Crystal, Symmetry, System, Functional, Remark, Result, measured
TiSi2O6, C222, at 3 GPa, HSE06, -, calculated E_g 6.13 eV, -
CaMnFeP2, I-4m2, -, AM05, -, net magnetic moment μ 0.07 μ_B/atom, -
HfZrTiTe6, P3m1, ε_biax = -0.75% in the (0001) plane, PBE+D3(BJ), -, average volume per atom 27.0 A^3/atom, -
Al4P2AsSb, Pmm2, under 1.5 GPa, PBE+D3, -, CBM effective mass 0.27 m_e, -
SnGaSbTe4, -, nanosheet, BLYP, "doubtful: the k-points may have missed a band edge, or a crossing of bands", E_vac − E_VBM 4.72 eV, -
ordered Sn0.5Si2.5C, Cm, ε_biax = -3% in the (001) plane, MACE-MPA-0 (machine-learned potential), -, "energy relative to the unstrained structure 13.09 meV atom⁻¹; average in-plane normal stress (+ tensile, − compressive) -4.253 GPa", -
Pd3Cd3Bi2, Pm, -, PBE, -, average volume per atom 21.9 A^3/atom, -
PdPt3Ge2Si2, Pm, -, PBE, -, formation energy from the elements -0.56 eV atom⁻¹, -
HfZrSiGe, Pm, -, PBEsol, -, density of states within about 0.2 eV of the Fermi energy 0.297 states/eV per atom, -
Sc2GaAl3N6, C2/m, -, PET-OMat-S (machine-learned potential), -, Hill shear modulus 148.9 GPa; isotropic Young's modulus in the Voigt–Reuss–Hill (VRH) scheme 364.1 GPa; Poisson's ratio from the Hill-averaged bulk and shear moduli 0.223; polycrystalline longitudinal elastic wave velocity v_l 9.562 km s⁻¹; transverse sound velocity v_t of the polycrystalline aggregate 5.712 km s⁻¹; θ_D from the mean sound velocity 878.2 K, -
MgGeN2, P3m1, -0.75% biaxial strain in the (0001) plane, LDA, -, "energy relative to the unstrained structure 1.321 meV atom⁻¹; average in-plane normal stress (+ tensile, − compressive) -2.535 GPa", -
HgRuP2, R3m, under 6 GPa, r2SCAN, -, volumetric strain -5.247 %, -
GaAl2BAs4, Cm, +0.8% strain applied along the [100] axis, r2SCAN, -, largest As–ligand distance in the first coordination shell 2.503 Å; average strain perpendicular to the loading direction -0.190 %, -
BiSbSe3, -, nanosheet, PBEsol, -, calculated E_g 0.55 eV, -
GaI3O9, P63, ε_biax = +1.2% in the (0001) plane, CHGNet 0.3.0 (machine-learned potential), -, average volume per atom 15.1 A^3/atom, "unstrained GaI3O9 (P63): volume 14.56 Å³/atom (290 K, diffraction)"
ZrSiO4, Cmmm, -, GW (G0W0 from PBEsol), -, calculated E_g 3.22 eV, ZrSiO4 (phase not stated): band gap 6.5 eV (approximate)
Mo2Rh3, P-3m1, -, PBE, doubtful: it includes the strain energy of another functional's geometry, formation energy from the elements 0.10 eV atom⁻¹, -
Rb2CdHfSe4, P-6m2, ε_biax = +0.75% in the (0001) plane, rev-vdW-DF2, -, "energy relative to the unstrained structure 0.743 meV atom⁻¹; average in-plane normal stress (+ tensile, − compressive) 0.448 GPa", -
K3TaSb2O9, P-3m1, -, MACE-MPA-0+D3(BJ) (machine-learned potential), -, formation energy from the elements -2.17 eV atom⁻¹, -
IrCu2Al3, P4/mmm, -, PET-OMat-S (machine-learned potential), -, formation energy from the elements -0.44 eV atom⁻¹, -
RhAl2, Fm-3m, -, LDA, -, average volume per atom 16.1 A^3/atom, -
wurtzite GaN, P63mc, "+4.5% biaxial strain in the (0001) plane, other dimensions held", GW (G0W0 from PBE), -, calculated E_g^dir 1.652 eV, "unstrained GaN (hexagonal, P63mc): band gap 3.44 eV (298 K)"
ordered Ga0.75Al0.25N, P3m1, ε_biax = -0.5% in the (10-10) plane, HSE06@PBE, -, calculated E_g 3.69 eV, "Ga0.75Al0.25N (alloy, amorphous): optical gap 4.1 eV (film, from transmission cutoff near 300 nm, UV-visible transmission)"
Zn2PbGeO6, R3, lattice fixed to that of Zn2SnGeO6, PBEsol, -, nearest-neighbor distance averaged over all atoms 1.930 Å; average distance from the Pb site to its 6 nearest neighbors 2.166 Å, -
ordered Sn0.5Si0.5O2, Cmmm, -1.6% strain applied along the [100] axis, PBEsol, -, "wavenumber of the lowest-lying optical phonon at the Brillouin zone centre (negative if imaginary) 125.0 cm^-1; relative permittivity ε_r (electronic contribution, averaged over directions) 4.051", -
LaScO3, P3m1, -, WC, -, average volume per atom 13.6 A^3/atom, LaScO3 (Pnma): volume 13.31 Å³/atom (diffraction)
PtSe2, -, nanosheet, PBE, -, E_vac − E_CBM 4.35 eV, -
ordered InP0.5As0.5, R3m, -, rSCAN, -, formation energy from the elements -0.37 eV atom⁻¹, -
TaRu6N7, R-3, on the lattice of TaNb6N7, r2SCAN, "doubtful: the average over energy may be far from the value at the Fermi level itself, and can even change the other way", density of states within about 0.4 eV of the Fermi energy 0.437 states/eV per atom, -
CdZn3S2Te2, Cmm2, Cmm2 order, PBE0@PBE, -, calculated E_g 2.33 eV, -
Mo2Co2Ni, I4/mmm, ε_biax = +2.25% in the (110) plane, PBEsol, -, calculated E_g 0.00 eV, -
Cs2SeBr6, Fm-3m, +1.2% uniaxial strain along [111], PBE+D3, -, energy relative to the unstrained structure 0.333 meV atom⁻¹; tension-positive uniaxial stress 0.240 GPa, -